| crystal | space group | case | measured | functional | remark | result |
|---|---|---|---|---|---|---|
| hexagonal LaZnGa | P63/mmc, hexagonal | - | - | PET-OMat-S (machine-learned potential) | - | average volume per atom 24 Å³ per atom |
| rhombohedral Sr2Au3Si | R-3m, rhombohedral | - | - | HISS | - | computed E_g 0.0 eV |
| trigonal Ga4N3As | P3m1, trigonal | ε_[1-100] = +3%, uniaxial | - | GFN1-xTB (tight binding) | - | E(ε) − E(0) 4.319 meV/atom; axial stress under uniaxial loading (tensile positive) 2.924 GPa |
| cubic HfPtSi | F-43m, cubic | - | - | LDA | - | computed E_g 1.3 eV |
| Y3Fe2Mg | P4/mmm | - | - | PET-OMat-S (machine-learned potential) | - | minimum optical phonon frequency ω_min at the Γ point (imaginary modes negative) 60.62 1/cm |
| Heusler TiCu2Al | - | - | volume 13.66 Å³/atom (diffraction) | HSE06 | - | average volume per atom 14 Å³ per atom |
| tetragonal BaZn2GeSi | I4mm, tetragonal | - | - | HSE06 | - | bulk modulus B 60 GPa |
| monoclinic CsRb3AuICl2 | Pm, monoclinic | - | - | GGA-PBEsol | - | elastic-constant Debye temperature T_D 120.4 K |
| cubic Fr2LuInI6 | Fm-3m, cubic | - | - | GGA-PBEsol | - | mean high-frequency relative permittivity 4.491; orientationally averaged refractive index in the long-wavelength limit 2.119; refractive index difference n_e − n_o 0.000 |
| Hf2SnSb3 | P-4m2 | - | - | AM05 | doubtful: it includes the strain energy of another functional's geometry | formation energy from the elements -0.4 eV/atom |
| CoNiCuSn2 | P3m1 | +2% biaxial strain in the (11-20) plane | - | HISS | - | density of states within about 0.2 eV of the Fermi energy 0.358 states/eV per atom; E(ε) − E(0) 8.675 meV/atom; mean in-plane stress (negative in compression) 4.367 GPa |
| Pb3Ge5 | Pmm2 | - | - | HSE06 | - | formation energy from the elements 0.2 eV/atom |
| normal spinel magnesium aluminium oxide | - | ε_[110] = +2%, uniaxial | unstrained MgAl2O4 (spinel, Fd-3m): static permittivity 8.18 | GGA-PBEsol | - | low-frequency dielectric constant 9 |
| orthorhombic Fr2Mn2BrCl5 | Amm2, orthorhombic | ε_[100] = +2.4%, uniaxial | - | HSE06 | not the ground state | computed E_g 4.4 eV |
| NiV2O6 | C2/m | - | - | PET-OMat-S (machine-learned potential) | doubtful: it relaxed to a cell whose proportions differ from the given one's by over 8%; without LO-TO splitting | highest phonon wavenumber at q = 0 (without LO–TO splitting) 968 1/cm |
| CaPd2Au4 | I4/mmm | - | - | PET-MAD-S 1.6 (machine-learned potential) | - | bulk modulus B 110 GPa |
| hexagonal LiBaAs | P-6m2, hexagonal | - | - | HSE06 | - | computed smallest valence-to-conduction band gap at the same k-point 1.246 eV |
| rhombohedral BaSrIrGa | R3m, rhombohedral | - | - | LDA | - | average volume per atom 32 Å³ per atom |
| monoclinic Ca6Al2N | C2/m, monoclinic | - | - | GGA-PBEsol | - | density ρ 2.136 g cm⁻³; mean nearest-neighbour distance 2.588 angstrom; a 12.06 angstrom; cell parameter along the b axis 6.983 angstrom; cell length c 6.987 angstrom; β (conventional cell) 125.4 ° |
| KMgBiCl6 | P312 | - | - | r²SCAN+D3(BJ)-ATM | without LO-TO splitting | highest phonon wavenumber at q = 0 (without LO–TO splitting) 282 1/cm |
| orthorhombic AgAuCuNbTe4 | P222, orthorhombic | - | - | HISS | - | electron effective mass m* 0.86 m_e |
| tetragonal NdCu2Ge2 | I4/mmm, tetragonal | - | - | GGA-PBEsol | - | average volume per atom 17 Å³ per atom |
| perovskite cadmium metastannate | - | - | band gap 3.0 eV (powder) | HSE06 | - | computed smallest valence-to-conduction band gap at the same k-point 2.610 eV |
| monoclinic As2Se3 | P21/c | +0.75% biaxial strain in the (010) plane | - | r²SCAN+D3(BJ) | - | minimum optical phonon frequency ω_min at the Γ point (imaginary modes negative) 19.22 1/cm |